Relaxed structures from a DFT study of Ru on Ge's site in GeO2 (P3121)

They can include metastable forms and reference structures, such as a clean host or a free molecule. Learned potentials proposed many of the starting structures, and made any amorphous part.

A periodic cell (23 Ge, 48 O and 1 Ru atoms, charge -2, atomic moments summing to 1.9 μB), relaxed in r2SCAN with forces of up to 0.39 eV/Å left:
72
Lattice="-4.9875 -8.6387 0 -9.9751 0 0 0 0 -11.3487" pbc="T T T"
Ge -13.573 -6.256 -11.328
Ge -6.231 -1.819 -11.155
O -4.256 -4.672 -10.898
O -9.242 -4.573 -10.902
O -1.855 -0.268 -10.946
O -6.518 -0.216 -10.466
O -8.786 -7.198 -9.954
O -11.261 -2.845 -9.953
O -13.745 -7.298 -9.937
O -6.296 -3.015 -9.845
Ge -7.796 -8.581 -9.496
Ge -5.212 -4.332 -9.457
Ge -10.209 -4.178 -9.442
O -8.68 -1.575 -9.216
O -6.219 -5.692 -8.97
O -11.335 -5.429 -9.012
O -3.804 -1.306 -9.004
Ru -12.623 -8.503 -8.914
O -6.719 -8.303 -8.124
O -9.171 -3.964 -8.055
O -4.16 -3.961 -8.094
Ge -11.225 -6.785 -7.826
Ge -8.358 -2.401 -7.66
Ge -6.078 -6.758 -7.571
Ge -3.585 -2.371 -7.597
O -7.041 -0.891 -7.427
O -9.509 -6.953 -7.224
O -4.409 -7.042 -7.06
O -1.919 -2.62 -7.112
O -7.002 -3.187 -6.744
O -11.88 -6.041 -6.265
O -9.352 -1.692 -6.289
O -6.968 -6.157 -6.186
O -4.455 -1.697 -6.233
Ge -8.693 -6.309 -5.814
Ge -10.986 -1.945 -5.754
Ge -6.18 -1.884 -5.826
Ge -13.51 -6.273 -5.693
O -9.208 -4.733 -5.213
O -4.233 -4.721 -5.228
O -1.71 -0.409 -5.214
O -6.531 -0.324 -5.014
O -8.812 -7.35 -4.377
O -13.715 -7.314 -4.272
O -11.217 -2.991 -4.333
O -6.159 -2.82 -4.243
Ge -5.244 -4.24 -3.853
Ge -7.734 -8.632 -3.843
Ge -10.21 -4.34 -3.831
Ge -7.683 -0.005 -3.753
O -8.734 -1.358 -3.351
O -11.266 -5.662 -3.326
O -6.284 -5.575 -3.332
O -3.8 -1.268 -3.253
O -6.723 -8.193 -2.456
O -9.239 -3.941 -2.399
O -4.253 -3.921 -2.413
O -11.803 -8.241 -2.255
Ge -11.104 -6.671 -1.882
Ge -6.098 -6.632 -1.934
Ge -8.638 -2.359 -1.899
Ge -3.73 -2.337 -1.85
O -9.42 -6.879 -1.412
O -4.444 -6.905 -1.4
O -2.053 -2.587 -1.364
O -7.024 -2.542 -1.234
O -9.539 -1.529 -0.643
O -11.922 -5.933 -0.514
O -6.942 -5.941 -0.537
O -4.575 -1.654 -0.461
Ge -8.612 -6.145 -0.017
Ge -1.174 -1.835 -0.032

A periodic cell (23 Ge, 48 O and 1 Ru atoms, net moment 2 μB), relaxed in DD-RSH-CAM with forces of up to 0.14 eV/Å left:
72
Lattice="-4.9875 -8.6387 0 -9.9751 0 0 0 0 -11.3487" pbc="T T T"
Ge -13.579 -6.333 -11.306
Ge -10.984 -2.003 -11.297
O -6.508 -0.35 -11.036
O -4.274 -4.835 -10.78
O -1.594 -0.491 -10.751
O -9.17 -4.814 -10.722
O -8.68 -7.449 -10.102
O -6.142 -2.909 -10.069
O -13.596 -7.418 -9.975
O -11.182 -3.12 -10.009
Ru -7.703 -0.368 -9.608
Ge -5.245 -4.273 -9.478
Ge -2.665 -0.028 -9.485
Ge -10.216 -4.412 -9.42
O -11.227 -5.716 -8.972
O -3.642 -1.329 -8.958
O -6.294 -5.506 -8.909
O -8.969 -1.288 -8.621
O -11.652 -8.403 -8.19
O -6.793 -8.115 -8.114
O -4.276 -3.841 -8.125
O -9.324 -3.961 -8.018
Ge -11.184 -6.826 -7.656
Ge -6.224 -6.596 -7.573
Ge -3.651 -2.343 -7.574
Ge -8.746 -2.471 -7.392
O -9.581 -6.939 -7.039
O -4.639 -6.873 -7.004
O -7.097 -2.668 -6.958
O -2.078 -2.585 -6.935
O -12.063 -6.197 -6.32
O -4.595 -1.676 -6.305
O -7.136 -5.988 -6.25
O -9.55 -1.892 -6
Ge -8.739 -6.26 -5.705
Ge -3.678 -6.31 -5.709
Ge -6.164 -1.976 -5.687
Ge -1.227 -1.971 -5.576
O -4.192 -4.766 -5.163
O -9.346 -4.76 -5.128
O -6.828 -0.495 -5.145
O -1.763 -0.409 -5.128
O -13.733 -7.351 -4.338
O -8.763 -7.321 -4.348
O -6.118 -3.005 -4.312
O -11.306 -3.015 -4.213
Ge -12.722 -8.616 -3.779
Ge -7.715 -8.555 -3.792
Ge -5.104 -4.283 -3.79
Ge -10.233 -4.27 -3.736
O -11.221 -5.548 -3.188
O -6.117 -5.529 -3.201
O -3.643 -1.257 -3.244
O -8.731 -1.208 -3.118
O -11.677 -8.148 -2.501
O -6.745 -8.094 -2.459
O -4.045 -3.859 -2.502
O -9.183 -3.818 -2.444
Ge -3.42 -2.365 -1.954
Ge -11.11 -6.657 -1.883
Ge -6.08 -6.625 -1.883
Ge -8.531 -2.348 -1.855
O -9.489 -6.85 -1.369
O -6.882 -2.576 -1.423
O -1.81 -2.529 -1.38
O -4.5 -6.942 -1.3
O -6.992 -6.016 -0.559
O -4.303 -1.818 -0.584
O -11.997 -6.041 -0.549
O -9.321 -1.816 -0.398
Ge -5.942 -1.922 -0.138
Ge -8.592 -6.294 -0.015

A periodic cell (23 Ge, 48 O and 1 Ru atoms, charge -4), relaxed in DD-RSH-CAM with forces of up to 0.21 eV/Å left:
72
Lattice="-4.9875 -8.6387 0 -9.9751 0 0 0 0 -11.3487" pbc="T T T"
Ge -13.624 -6.371 -11.259
Ge -8.623 -6.162 -11.343
Ge -6.204 -1.759 -11.211
O -4.3 -4.79 -10.886
O -1.821 -0.381 -10.891
O -9.198 -4.653 -10.799
O -6.603 -0.239 -10.663
O -13.806 -7.406 -9.985
O -8.656 -7.25 -10.017
O -6.173 -2.994 -9.99
O -11.153 -2.918 -10.011
Ge -7.707 -8.576 -9.498
Ge -5.193 -4.3 -9.519
Ge -10.127 -4.169 -9.382
O -8.68 -1.673 -9.105
O -11.243 -5.37 -8.971
O -3.678 -1.248 -8.967
O -6.201 -5.557 -8.914
Ru -12.526 -8.595 -8.829
O -6.71 -8.151 -8.175
O -4.161 -3.853 -8.22
O -9.176 -3.963 -8.001
Ge -11.278 -6.808 -7.929
Ge -6.12 -6.645 -7.59
Ge -8.362 -2.412 -7.588
Ge -3.641 -2.335 -7.624
O -9.601 -6.881 -7.186
O -7.208 -0.975 -7.145
O -4.555 -6.906 -6.971
O -2.047 -2.558 -7.043
O -7.056 -3.263 -6.71
O -11.953 -6.052 -6.364
O -7.075 -6.177 -6.252
O -4.574 -1.753 -6.339
O -9.46 -1.867 -6.246
Ge -6.266 -1.905 -5.894
Ge -8.742 -6.322 -5.842
Ge -13.501 -6.279 -5.737
Ge -11.048 -2.019 -5.736
O -9.218 -4.847 -5.097
O -4.183 -4.797 -5.148
O -1.706 -0.524 -5.138
O -6.392 -0.467 -4.837
O -8.739 -7.404 -4.471
O -13.583 -7.364 -4.39
O -11.206 -3.081 -4.372
O -6.101 -2.893 -4.35
Ge -7.704 -8.616 -3.861
Ge -5.192 -4.221 -3.879
Ge -12.576 -8.613 -3.772
Ge -10.184 -4.331 -3.798
O -6.189 -5.498 -3.273
O -8.641 -1.249 -3.282
O -11.18 -5.591 -3.2
O -3.669 -1.228 -3.195
O -6.736 -8.06 -2.544
O -9.219 -3.796 -2.469
O -4.196 -3.823 -2.516
O -11.803 -8.108 -2.313
Ge -6.096 -6.581 -1.945
Ge -8.606 -2.282 -1.911
Ge -3.68 -2.326 -1.868
Ge -11.166 -6.611 -1.806
O -4.516 -6.835 -1.377
O -9.533 -6.799 -1.308
O -2.078 -2.558 -1.295
O -7.07 -2.487 -1.212
O -9.607 -1.577 -0.723
O -7.037 -5.985 -0.626
O -12.068 -5.921 -0.55
O -4.596 -1.721 -0.568
Ge -1.141 -1.887 -0.009

A periodic cell (23 Ge, 48 O and 1 Ru atoms, charge -4, net moment 2 μB), relaxed in DD-RSH-CAM with forces of up to 0.19 eV/Å left:
72
Lattice="-4.9875 -8.6387 0 -9.9751 0 0 0 0 -11.3487" pbc="T T T"
Ge -8.623 -6.19 -11.34
Ge -11.021 -1.931 -11.332
Ge -6.122 -1.758 -11.303
Ge -13.659 -6.388 -11.23
O -4.321 -4.798 -10.893
O -1.732 -0.424 -10.869
O -9.194 -4.693 -10.767
O -6.59 -0.246 -10.846
O -8.63 -7.303 -10.039
O -11.192 -3.01 -10.033
O -6.166 -2.961 -10.038
O -13.905 -7.365 -9.917
Ge -7.653 -8.601 -9.505
Ge -5.204 -4.268 -9.535
Ge -10.143 -4.218 -9.362
O -8.851 -1.681 -9.055
O -11.253 -5.431 -8.958
O -6.248 -5.476 -8.884
O -3.648 -1.235 -8.932
Ru -12.657 -8.576 -8.781
O -6.672 -8.121 -8.192
O -4.158 -3.836 -8.237
O -9.181 -4.014 -7.981
Ge -11.365 -6.817 -7.859
Ge -6.158 -6.598 -7.589
Ge -8.382 -2.451 -7.589
Ge -3.622 -2.337 -7.604
O -7.005 -1.198 -7.436
O -9.681 -6.94 -7.168
O -2.022 -2.555 -7.033
O -4.6 -6.818 -6.943
O -7.2 -3.305 -6.514
O -7.15 -6.196 -6.262
O -11.997 -5.996 -6.323
O -9.432 -1.779 -6.255
O -4.568 -1.815 -6.298
Ge -6.281 -1.944 -5.909
Ge -8.811 -6.347 -5.846
Ge -13.551 -6.213 -5.7
Ge -11.018 -1.981 -5.74
O -1.707 -0.493 -5.16
O -9.308 -4.883 -5.111
O -4.21 -4.721 -5.131
O -6.621 -0.432 -5.058
O -8.794 -7.438 -4.482
O -13.64 -7.303 -4.355
O -11.168 -3.028 -4.362
O -6.041 -2.773 -4.276
Ge -7.701 -8.599 -3.877
Ge -12.636 -8.595 -3.818
Ge -10.193 -4.311 -3.78
Ge -5.172 -4.139 -3.827
O -6.169 -5.421 -3.229
O -8.676 -1.206 -3.235
O -3.633 -1.216 -3.18
O -11.219 -5.512 -3.122
O -6.728 -8.01 -2.585
O -9.139 -3.804 -2.512
O -4.111 -3.816 -2.498
O -11.719 -8.112 -2.442
Ge -6.09 -6.552 -1.944
Ge -8.529 -2.303 -1.92
Ge -3.567 -2.324 -1.866
Ge -11.175 -6.63 -1.803
O -4.527 -6.873 -1.349
O -9.538 -6.799 -1.312
O -6.954 -2.522 -1.315
O -1.947 -2.526 -1.338
O -7.035 -5.997 -0.614
O -9.472 -1.691 -0.635
O -12.09 -6.009 -0.517
O -4.464 -1.766 -0.535

A periodic cell (23 Ge, 48 O and 1 Ru atoms, charge +1, net moment 3 μB), relaxed in DD-RSH-CAM with forces of up to 0.14 eV/Å left:
72
Lattice="-4.9875 -8.6387 0 -9.9751 0 0 0 0 -11.3487" pbc="T T T"
Ge -11.08 -2.016 -11.311
O -6.742 -0.411 -10.886
O -9.201 -4.812 -10.78
O -4.229 -4.687 -10.823
O -1.668 -0.498 -10.755
O -13.598 -7.264 -10.165
O -8.695 -7.403 -10.037
O -11.173 -3.093 -9.969
O -6.18 -2.96 -9.996
Ge -5.205 -4.278 -9.458
Ru -7.807 -0.074 -9.486
Ge -2.692 -0.016 -9.461
Ge -10.196 -4.399 -9.447
O -11.203 -5.707 -8.948
O -6.203 -5.57 -8.943
O -3.704 -1.283 -8.908
O -8.67 -1.45 -8.72
O -11.783 -8.267 -8.079
O -6.706 -8.157 -8.138
O -9.248 -4.021 -8.051
O -4.231 -3.852 -8.113
Ge -11.124 -6.699 -7.555
Ge -6.146 -6.635 -7.588
Ge -3.631 -2.345 -7.557
Ge -8.626 -2.585 -7.376
O -9.538 -6.97 -6.997
O -4.534 -6.869 -7.043
O -2.03 -2.579 -6.995
O -6.997 -2.728 -6.906
O -7.052 -6.035 -6.265
O -12.03 -6.091 -6.246
O -4.534 -1.715 -6.238
O -9.51 -1.861 -6.113
Ge -8.641 -6.291 -5.683
Ge -3.663 -6.289 -5.677
Ge -6.107 -1.985 -5.624
Ge -1.179 -1.985 -5.627
O -9.24 -4.763 -5.169
O -4.231 -4.775 -5.115
O -6.777 -0.486 -5.133
O -1.734 -0.447 -5.127
O -13.719 -7.373 -4.35
O -8.7 -7.343 -4.328
O -11.253 -3.056 -4.289
O -6.151 -2.998 -4.245
Ge -12.711 -8.637 -3.78
Ge -7.693 -8.62 -3.786
Ge -10.188 -4.307 -3.802
Ge -5.174 -4.313 -3.753
O -11.152 -5.627 -3.301
O -6.218 -5.569 -3.243
O -3.675 -1.29 -3.249
O -8.729 -1.249 -3.18
O -11.722 -8.165 -2.452
O -9.216 -3.853 -2.456
O -6.727 -8.164 -2.441
O -4.19 -3.871 -2.408
Ge -11.07 -6.664 -1.944
Ge -6.133 -6.649 -1.915
Ge -8.615 -2.358 -1.878
Ge -3.573 -2.35 -1.905
O -9.485 -6.915 -1.353
O -4.501 -6.829 -1.406
O -6.993 -2.584 -1.351
O -1.981 -2.59 -1.321
O -11.954 -5.951 -0.641
O -4.479 -1.703 -0.579
O -6.992 -6.06 -0.549
O -9.45 -1.792 -0.473
Ge -3.597 -6.117 -0.148
Ge -6.071 -1.982 -0.051
Ge -8.599 -6.31 -0.01

A periodic cell (24 Ge and 48 O atoms), relaxed in HSE06 with forces of up to 0.18 eV/Å left:
72
Lattice="-4.9875 -8.6387 0 -9.9751 0 0 0 0 -11.3487" pbc="T T T"
Ge -13.567 -6.296 -11.319
Ge -8.575 -6.276 -11.344
Ge -11.05 -1.957 -11.322
Ge -6.063 -1.96 -11.343
O -4.209 -4.759 -10.803
O -9.191 -4.749 -10.797
O -6.711 -0.434 -10.823
O -1.659 -0.413 -10.787
O -13.715 -7.369 -9.957
O -8.724 -7.371 -9.998
O -11.227 -3.045 -9.974
O -6.214 -3.024 -9.973
Ge -10.203 -4.342 -9.44
Ge -5.205 -4.331 -9.44
Ge -7.698 -0.033 -9.447
Ge -2.698 -0.007 -9.448
O -3.71 -1.327 -8.953
O -11.235 -5.642 -8.933
O -6.245 -5.617 -8.917
O -8.726 -1.324 -8.914
O -11.686 -8.254 -8.08
O -6.741 -8.212 -8.05
O -9.231 -3.924 -8.057
O -4.221 -3.907 -8.065
Ge -11.093 -6.708 -7.561
Ge -3.607 -2.365 -7.557
Ge -6.117 -6.675 -7.538
Ge -8.606 -2.389 -7.539
O -9.449 -6.915 -7.046
O -4.477 -6.915 -7.023
O -6.968 -2.639 -7.021
O -1.975 -2.599 -7.013
O -11.943 -6.066 -6.183
O -6.972 -6.015 -6.173
O -9.448 -1.733 -6.166
O -4.481 -1.679 -6.215
Ge -13.586 -6.264 -5.661
Ge -8.616 -6.254 -5.667
Ge -6.109 -1.946 -5.671
Ge -1.119 -1.938 -5.651
O -9.251 -4.723 -5.153
O -4.208 -4.715 -5.15
O -6.762 -0.416 -5.172
O -1.722 -0.39 -5.144
O -13.724 -7.318 -4.28
O -8.743 -7.318 -4.294
O -11.231 -2.985 -4.265
O -6.202 -2.984 -4.275
Ge -12.697 -8.624 -3.775
Ge -7.702 -8.607 -3.774
Ge -10.206 -4.292 -3.759
Ge -5.181 -4.292 -3.768
O -3.726 -1.28 -3.252
O -11.24 -5.576 -3.22
O -6.201 -5.593 -3.24
O -8.734 -1.271 -3.219
O -11.663 -8.214 -2.436
O -6.717 -8.194 -2.401
O -9.175 -3.897 -2.414
O -4.171 -3.887 -2.408
Ge -11.074 -6.677 -1.881
Ge -6.077 -6.669 -1.877
Ge -8.564 -2.365 -1.875
Ge -3.567 -2.346 -1.885
O -9.427 -6.897 -1.38
O -4.443 -6.933 -1.352
O -6.914 -2.596 -1.38
O -1.923 -2.561 -1.369
O -11.925 -6.074 -0.486
O -6.934 -6.026 -0.503
O -9.396 -1.758 -0.469
O -4.426 -1.718 -0.505

A periodic cell (24 Ge and 48 O atoms), relaxed in DD-RSH-CAM with forces of up to 0.19 eV/Å left:
72
Lattice="-4.9875 -8.6387 0 -9.9751 0 0 0 0 -11.3487" pbc="T T T"
Ge -8.606 -6.289 -11.347
O -9.2 -4.781 -10.791
O -4.246 -4.8 -10.808
O -6.708 -0.468 -10.801
O -1.717 -0.461 -10.796
O -13.665 -7.374 -10.014
O -8.686 -7.365 -10.009
O -11.192 -3.049 -10.025
O -6.18 -3.035 -10.002
Ge -10.186 -4.317 -9.463
Ge -5.193 -4.326 -9.46
Ge -7.674 -0.008 -9.458
Ge -2.695 -0.001 -9.46
O -11.177 -5.604 -8.916
O -6.205 -5.587 -8.892
O -8.677 -1.278 -8.896
O -3.691 -1.283 -8.914
O -11.687 -8.176 -8.124
O -6.715 -8.175 -8.118
O -4.203 -3.866 -8.133
O -9.232 -3.847 -8.117
Ge -11.089 -6.668 -7.569
Ge -6.113 -6.67 -7.562
Ge -8.607 -2.356 -7.557
Ge -3.614 -2.357 -7.575
O -9.484 -6.892 -7.013
O -4.502 -6.898 -7.022
O -7.013 -2.615 -6.989
O -2.013 -2.58 -7.011
O -11.984 -6.063 -6.233
O -6.993 -6.069 -6.214
O -9.495 -1.738 -6.222
O -4.514 -1.746 -6.246
Ge -13.589 -6.293 -5.681
Ge -8.604 -6.281 -5.67
Ge -11.102 -1.965 -5.674
Ge -6.111 -1.98 -5.672
O -9.204 -4.771 -5.13
O -4.22 -4.789 -5.126
O -6.715 -0.473 -5.126
O -1.737 -0.459 -5.127
O -13.675 -7.369 -4.345
O -8.692 -7.351 -4.328
O -11.181 -3.036 -4.332
O -6.18 -3.042 -4.323
Ge -7.695 -8.635 -3.786
Ge -10.178 -4.315 -3.786
Ge -5.184 -4.327 -3.78
Ge -7.685 -0.004 -3.787
O -11.172 -5.6 -3.243
O -6.187 -5.603 -3.23
O -8.68 -1.282 -3.229
O -3.704 -1.281 -3.245
O -11.704 -8.172 -2.449
O -6.723 -8.179 -2.444
O -9.209 -3.856 -2.444
O -4.205 -3.862 -2.447
Ge -11.101 -6.666 -1.896
Ge -6.11 -6.678 -1.891
Ge -8.598 -2.354 -1.888
Ge -3.613 -2.351 -1.903
O -2.004 -2.564 -1.353
O -9.501 -6.901 -1.33
O -4.505 -6.914 -1.341
O -6.994 -2.589 -1.334
O -7.002 -6.066 -0.556
O -11.999 -6.047 -0.568
O -9.486 -1.744 -0.55
O -4.498 -1.741 -0.562
Ge -13.594 -6.303 -0.004
Ge -11.096 -1.966 -0.007
Ge -6.1 -1.973 -0.002

A periodic cell (23 Ge, 48 O and 1 Ru atoms, charge +4), relaxed in HSE06 with forces of up to 0.16 eV/Å left:
72
Lattice="-4.9875 -8.6387 0 -9.9751 0 0 0 0 -11.3487" pbc="T T T"
Ge -8.653 -6.277 -11.327
Ge -11.077 -1.944 -11.271
O -4.168 -4.442 -10.892
O -9.247 -4.714 -10.839
O -6.782 -0.449 -10.776
O -1.744 -0.403 -10.824
O -6.287 -2.99 -9.952
O -13.766 -7.466 -9.915
O -8.779 -7.324 -9.94
O -11.129 -2.933 -9.835
Ge -10.209 -4.343 -9.457
Ge -5.208 -4.316 -9.49
Ge -2.764 -0.002 -9.46
Ru -7.782 -0.033 -9.446
O -6.12 -5.731 -9.11
O -11.27 -5.693 -9.023
O -8.675 -1.315 -8.971
O -3.808 -1.306 -8.981
O -11.793 -8.188 -8.124
O -6.725 -8.247 -8.099
O -4.286 -3.92 -8.088
O -9.224 -4.237 -8.01
Ge -6.085 -6.702 -7.659
Ge -3.682 -2.362 -7.6
Ge -11.057 -6.484 -7.515
O -4.448 -6.914 -7.097
O -2.059 -2.63 -7.054
O -9.525 -7.03 -6.98
O -7.013 -2.946 -6.704
Ge -8.678 -3.355 -6.636
O -6.986 -5.967 -6.343
O -4.559 -1.652 -6.272
O -11.997 -5.961 -6.202
O -9.531 -1.939 -6.156
Ge -8.534 -6.373 -5.707
Ge -3.668 -6.257 -5.683
Ge -1.241 -1.964 -5.69
Ge -6.09 -1.975 -5.554
O -9.1 -4.639 -5.313
O -6.829 -0.448 -5.19
O -1.73 -0.381 -5.195
O -4.239 -4.711 -5.113
O -13.76 -7.301 -4.307
O -8.646 -7.275 -4.254
O -11.334 -3.071 -4.326
O -6.043 -2.869 -4.047
Ge -12.763 -8.631 -3.793
Ge -5.238 -4.357 -3.754
Ge -10.214 -4.277 -3.829
Ge -2.675 -0.004 -3.79
O -10.979 -5.787 -3.553
O -6.332 -5.587 -3.264
O -3.671 -1.366 -3.327
O -8.808 -1.29 -3.263
O -9.222 -3.899 -2.472
O -6.715 -8.27 -2.384
O -11.792 -8.196 -2.405
O -4.13 -3.998 -2.262
Ge -11.053 -6.67 -2.041
Ge -6.217 -6.688 -1.895
Ge -8.664 -2.349 -1.901
Ge -3.54 -2.271 -1.876
O -4.533 -6.715 -1.421
O -7.004 -2.614 -1.411
O -9.535 -6.998 -1.296
O -1.982 -2.663 -1.262
Ge -3.679 -5.297 -0.953
O -11.984 -5.678 -0.917
O -4.515 -1.626 -0.585
O -7.034 -6.008 -0.536
O -9.432 -1.727 -0.464
Ge -6.066 -2.144 -0.078

A periodic cell (23 Ge, 48 O and 1 Ru atoms, charge -1, net moment 3 μB), relaxed in HSE06 with forces of up to 0.33 eV/Å left:
72
Lattice="-4.9875 -8.6387 0 -9.9751 0 0 0 0 -11.3487" pbc="T T T"
Ge -8.549 -6.279 -11.325
Ge -6.139 -1.882 -11.262
Ge -1.136 -1.949 -11.336
Ge -13.39 -6.445 -11.208
O -9.16 -4.733 -10.816
O -6.753 -0.359 -10.788
O -1.793 -0.441 -10.783
O -4.114 -4.909 -10.706
O -8.782 -7.364 -9.986
O -6.17 -3.074 -9.991
O -11.214 -3.033 -9.985
Ru -13.146 -8.344 -9.56
Ge -10.173 -4.317 -9.46
Ge -5.191 -4.388 -9.443
Ge -2.816 -0.049 -9.424
O -4.752 -7.658 -9.152
O -8.674 -1.544 -9.123
O -11.242 -5.6 -8.98
O -6.305 -5.579 -8.863
O -3.832 -1.372 -8.94
O -11.939 -8.081 -8.175
O -6.969 -8.271 -7.962
O -9.249 -3.978 -8.026
O -4.221 -3.962 -8.043
Ge -6.004 -6.833 -7.67
Ge -11.18 -6.62 -7.572
Ge -8.588 -2.402 -7.635
Ge -3.653 -2.403 -7.543
O -9.577 -6.973 -7.019
O -6.964 -2.621 -7.03
O -2 -2.582 -7.047
O -4.505 -7.015 -6.794
O -6.936 -6.127 -6.298
O -9.448 -1.707 -6.272
O -12.001 -5.91 -6.21
O -4.493 -1.746 -6.163
Ge -8.549 -6.316 -5.757
Ge -11.065 -1.958 -5.701
Ge -6.141 -1.963 -5.657
Ge -3.619 -6.205 -5.57
O -9.097 -4.755 -5.187
O -6.738 -0.402 -5.165
O -4.236 -4.663 -5.072
O -1.659 -0.439 -5.094
O -11.163 -3.062 -4.357
O -8.679 -7.345 -4.343
O -6.284 -2.995 -4.252
O -13.594 -7.217 -4.15
Ge -7.66 -8.617 -3.758
Ge -10.106 -4.337 -3.837
Ge -12.634 -8.601 -3.743
Ge -5.244 -4.278 -3.706
O -11.097 -5.667 -3.336
O -6.178 -5.636 -3.17
O -8.693 -1.253 -3.244
O -3.723 -1.261 -3.231
O -11.589 -8.235 -2.401
O -6.674 -8.211 -2.378
O -9.181 -3.865 -2.434
O -4.269 -3.843 -2.34
Ge -11.001 -6.671 -1.914
Ge -8.584 -2.331 -1.877
Ge -6.004 -6.711 -1.799
Ge -3.642 -2.307 -1.839
O -9.358 -6.887 -1.393
O -1.999 -2.583 -1.354
O -6.971 -2.576 -1.303
O -4.393 -7.013 -1.24
O -11.887 -5.926 -0.626
O -9.497 -1.657 -0.551
O -4.493 -1.655 -0.479
O -6.892 -6.068 -0.442

A periodic cell (23 Ge, 48 O and 1 Ru atoms, charge +2, atomic moments summing to 1.8 μB), relaxed in r2SCAN with forces of up to 0.27 eV/Å left:
72
Lattice="-4.9875 -8.6387 0 -9.9751 0 0 0 0 -11.3487" pbc="T T T"
Ge -8.686 -6.239 -11.308
Ge -6.147 -1.973 -11.329
Ge -1.129 -1.917 -11.299
O -9.297 -4.653 -10.859
O -4.264 -4.409 -10.879
O -1.792 -0.345 -10.88
O -6.757 -0.335 -10.842
O -13.889 -7.312 -9.91
O -8.811 -7.276 -9.884
O -11.257 -2.914 -9.851
O -6.325 -2.907 -9.85
Ru -12.841 -8.526 -9.454
Ge -7.746 -8.604 -9.441
Ge -10.25 -4.289 -9.424
Ge -5.253 -4.254 -9.42
O -6.225 -5.65 -9
O -11.269 -5.649 -8.948
O -8.705 -1.373 -8.865
O -3.788 -1.302 -8.94
O -6.661 -8.264 -8.089
O -9.165 -4 -8.051
O -11.713 -8.241 -8.043
O -4.203 -3.941 -8.048
Ge -6.052 -6.696 -7.58
Ge -3.549 -2.377 -7.562
Ge -11.007 -6.642 -7.521
Ge -8.517 -2.502 -7.425
O -9.353 -6.963 -7.065
O -4.361 -6.916 -7.115
O -1.875 -2.648 -7.09
O -6.842 -2.694 -6.965
O -6.851 -6.031 -6.152
O -11.865 -6.031 -6.123
O -9.374 -1.71 -6.121
O -4.346 -1.707 -6.129
Ge -13.54 -6.306 -5.66
Ge -8.523 -6.278 -5.652
Ge -11.062 -1.969 -5.667
Ge -5.996 -1.95 -5.588
O -9.13 -4.69 -5.186
O -1.714 -0.393 -5.2
O -4.16 -4.739 -5.082
O -6.689 -0.4 -5.137
O -13.788 -7.383 -4.289
O -8.768 -7.354 -4.271
O -11.256 -3.029 -4.271
O -6.141 -2.958 -4.132
Ge -10.201 -4.362 -3.818
Ge -5.274 -4.425 -3.777
Ge -7.755 -0.064 -3.763
Ge -2.766 -0.078 -3.833
O -11.22 -5.746 -3.431
O -3.777 -1.458 -3.351
O -6.409 -5.659 -3.292
O -8.778 -1.416 -3.296
O -6.817 -8.367 -2.365
O -11.815 -8.28 -2.316
O -9.279 -4.016 -2.346
O -4.192 -4.068 -2.237
Ge -11.13 -6.701 -1.951
Ge -6.284 -6.767 -1.899
Ge -8.645 -2.447 -1.871
Ge -3.614 -2.321 -1.844
O -4.568 -6.8 -1.46
O -9.536 -7.007 -1.3
O -6.973 -2.69 -1.346
O -1.998 -2.696 -1.295
Ge -3.759 -5.358 -0.893
O -12.05 -5.769 -0.736
O -7.031 -6.007 -0.508
O -9.439 -1.691 -0.476
O -4.512 -1.615 -0.518

A periodic cell (23 Ge, 48 O and 1 Ru atoms, charge +1, atomic moments summing to 0.9 μB), relaxed in r2SCAN with forces of up to 0.20 eV/Å left:
72
Lattice="-4.9875 -8.6387 0 -9.9751 0 0 0 0 -11.3487" pbc="T T T"
Ge -13.53 -6.31 -11.341
O -6.823 -0.406 -10.974
O -9.225 -4.699 -10.89
O -4.214 -4.76 -10.827
O -1.699 -0.348 -10.839
O -8.792 -7.321 -9.961
O -11.284 -2.987 -9.958
O -6.262 -2.973 -9.971
O -13.656 -7.339 -9.849
Ge -7.733 -8.635 -9.455
Ge -10.265 -4.344 -9.52
Ge -5.25 -4.337 -9.458
Ru -7.663 -0.186 -9.353
O -11.307 -5.664 -8.987
O -6.293 -5.661 -8.961
O -3.792 -1.333 -8.988
O -8.951 -1.366 -8.894
O -11.531 -8.279 -8.055
O -9.261 -4.035 -8.082
O -4.257 -3.956 -8.052
O -6.74 -8.272 -8.039
Ge -3.619 -2.386 -7.579
Ge -6.093 -6.711 -7.55
Ge -11.019 -6.61 -7.534
Ge -8.688 -2.511 -7.461
O -4.414 -6.967 -7.067
O -9.358 -6.888 -7.072
O -1.952 -2.622 -7.064
O -6.966 -2.549 -7.136
O -4.462 -1.678 -6.197
O -11.909 -6.033 -6.147
O -6.885 -5.978 -6.147
O -9.464 -1.745 -6.099
Ge -3.618 -6.253 -5.658
Ge -6.122 -1.935 -5.687
Ge -8.556 -6.202 -5.646
Ge -1.186 -1.929 -5.632
O -4.225 -4.673 -5.193
O -9.248 -4.642 -5.205
O -6.783 -0.376 -5.21
O -1.76 -0.334 -5.179
O -8.78 -7.253 -4.251
O -6.323 -3.026 -4.317
O -13.768 -7.295 -4.247
O -11.342 -2.999 -4.241
Ge -7.747 -8.594 -3.768
Ge -10.259 -4.312 -3.781
Ge -5.242 -4.317 -3.789
Ge -7.751 -0.005 -3.776
O -11.273 -5.668 -3.304
O -6.244 -5.668 -3.279
O -8.804 -1.322 -3.273
O -3.799 -1.304 -3.322
O -11.688 -8.301 -2.397
O -6.734 -8.275 -2.36
O -9.237 -3.966 -2.387
O -4.232 -3.932 -2.391
Ge -11.053 -6.732 -1.914
Ge -6.073 -6.719 -1.871
Ge -8.601 -2.405 -1.896
Ge -3.568 -2.37 -1.937
O -6.91 -2.667 -1.454
O -9.381 -6.967 -1.422
O -1.901 -2.603 -1.424
O -4.417 -7.031 -1.347
O -11.865 -6.061 -0.486
O -6.896 -6.009 -0.475
O -9.378 -1.74 -0.45
O -4.393 -1.688 -0.519
Ge -6.058 -1.99 -0.076
Ge -8.573 -6.267 -0.016
Ge -11.076 -1.919 -0.009
